| compound | space group | system | method | average volume per atom [A^3/atom] | expt. |
|---|---|---|---|---|---|
| TiNH | F-43m | - | GGA-PBEsol | 8.3 | - |
| InSb2O4Br | P4/mmm | - | DFT-LDA | 14.9 | - |
| beta-cristobalite SiO2 | I-42d | +1.5% isotropic strain within the (100) plane | r²SCAN | 15.6 | unstrained SiO2 (P3221): volume 12.58 Å³/atom (298 K, diffraction) |
| MgZn2O3 | I-4m2 | - | r²SCAN | 11.8 | - |
| YPdZn4 | R3m | - | SevenNet-l3i5 (machine-learned potential) | 17.2 | - |
| Pb3S2Se | C2/c | - | PET-OMat-S (machine-learned potential) | 28.1 | - |
| LiCuIn2Te3Se | Cm | - | PET-OMat-S (machine-learned potential) | 30.7 | - |
| K2ThSb2 | P-3m1 | - | GGA-PBEsol | 37.0 | - |
| La2Ru2GeSi | P4mm | 2 GPa | MS-PBEl | 21.1 | - |
| Sc6Al2BO | Fm-3m | - | SCAN | 18.2 | - |
| Cr4Zn | I4/m | - | r²SCAN | 11.7 | - |
| LiZnSb | F-43m | - | rSCAN | 21.3 | - |
| NaTlO2 | R3m | - | PET-OMAD-S (machine-learned potential) | 13.9 | - |
| V3Cu | Cmmm | 20 GPa | HSEsol | 11.3 | - |
| GaAl3N4 | P3m1 | 10 GPa | GGA-PBEsol | 10.2 | - |
| AgCuHgGeS4 | I-4 | - | HSE | 21.7 | - |